ordered Zr0.5Ti0.5Si in No. 31, (010) surface, 13.4 Å thick film
functional: PBEsol
theoretical band gap: 0.00 eV

TaMo in Cmmm
functional: LDA
theoretical band gap: 0.00 eV

NiPtCo, thin (001)-oriented layer, film thickness ca. 13 Å, {0001} surface in the underlying hexagonal setting, Al substitution at the outermost Pt positions
functional: PBE
theoretical band gap: 0.00 eV

Zn2NbZr in No. 38, (010) surface, 7.9 Å thick film
functional: r²SCAN
theoretical band gap: 0.00 eV

AlBNAs in No. 187
functional: HSE06
theoretical band gap: 1.00 eV

cadmium diiodide in No. 160, 2D form, thickness of 2 layers
functional: LDA
theoretical band gap: 2.12 eV
experiment: bulk CdI2 (phase not stated): band gap = 3.1 eV (bulk)

LiBGeO4 in No. 82
functional: HSE06@PBE
theoretical band gap: 6.42 eV

ordered Ta0.5Nb1.5VC3 in No. 12
functional: LDA
theoretical band gap: 0.00 eV

Au2Sr in No. 191, (11-20) surface, 4.8 Å thick film
functional: r2SCAN+rVV10
theoretical band gap: 0.00 eV

cubic cadmium(II) selenide in No. 216
functional: PBE0@PBE
theoretical band gap: 2.10 eV
experiment: band gap = 1.7 eV (zincblende, 300 K)

Hf3ZrSe5S3, sheet
functional: PBE
theoretical band gap: 0.61 eV

BiSbSn2O7 in No. 74
functional: revPBE+D3(BJ)
theoretical band gap: 2.08 eV

HfSnS4 in I41/a
functional: PBE
theoretical band gap: 0.23 eV

NbHfNO3 in No. 4
functional: PBE0@PBE
theoretical band gap: 4.81 eV

cobalt metal, thin (0001)-oriented layer, ≈12 Å thick, Co → Cu substitution at the outermost Co sites
functional: LDA
theoretical band gap: 0.00 eV

ordered Mg0.5Zn0.5F2 in No. 113
functional: PBE
theoretical band gap: 4.66 eV

1T-hafnium(IV) selenide
functional: HSE06@PBE
theoretical band gap: 1.03 eV
experiment: band gap = 1.13 eV (CdI2 type, indirect, optical absorption)

wurtzite lithium chloride, (10-10) surface, 13.6 Å thick film
functional: PBE+D3(BJ)
theoretical band gap: 5.84 eV
experiment: bulk LiCl (Fm-3m): band gap = 9.4 eV

AlCuNiAg in No. 99
functional: PBE
theoretical band gap: 0.00 eV

HfIn2SiO7 in No. 8
functional: vdW-DF2
theoretical band gap: 2.09 eV

WTa2CN2 in No. 38, (010) surface, 18.4 Å thick film
functional: PBE
theoretical band gap: 0.00 eV

CuPt-ordered GaAlAs2 in R3m, (11-20) surface, 6.0 Å film
functional: HSE06@PBE
theoretical band gap: 0.94 eV

orthorhombic strontium zirconium oxide in No. 62, (001) surface, 8.6 Å thick film
functional: TPSS
theoretical band gap: 3.69 eV

wurtzite zinc telluride in No. 186, (10-10) surface, 15.1 Å thick film
functional: RPBE+D3
theoretical band gap: 1.58 eV
experiment: ZnTe (P63mc): band gap = 2.3 eV (nanostructure, micro-photoluminescence of single nanowires at room temperature)

ZrSn2S6 in C2/m
functional: LDA
theoretical band gap: 0.40 eV

SnO2 in P3221, (0001) surface, 8.3 Å film
functional: PBEsol
theoretical band gap: 1.79 eV
experiment: SnO2 (P42/mnm): band gap = 3.6 eV (n-type)

MoSeTe in R3m, sheet, 3 layers
functional: optB88-vdW
remark: doubtful: the gap is so narrow that the bands may be crossed or inverted
theoretical band gap: 0.10 eV

cesium hexaiodotellurate(IV) in No. 225, (111) surface, 6.7 Å thick film
functional: PBE0@PBE
theoretical band gap: 2.99 eV
experiment: bulk Cs2TeI6 (Fm-3m): optical gap = 1.59 eV (approximate, UV-visible diffuse reflectance)

Na4H3F in P4/mmm
functional: WC
theoretical band gap: 3.85 eV

GeP in C2/m
functional: PBE0@PBE
theoretical band gap: 1.27 eV
experiment: band gap = 0.9 eV

cadmium(II) telluride, (110) surface, 7.0 Å thick film
functional: HSE06
theoretical band gap: 2.33 eV
experiment: bulk CdTe (zinc blende, F-43m): band gap = 1.5 eV

alpha-PtO2 in P-3m1, sheet, 1 layer
functional: HSE06@PBE
theoretical band gap: 3.22 eV
experiment: PtO2 (P-3m1): band gap = 1.8 eV (nanostructure, quoted from Jin et al.)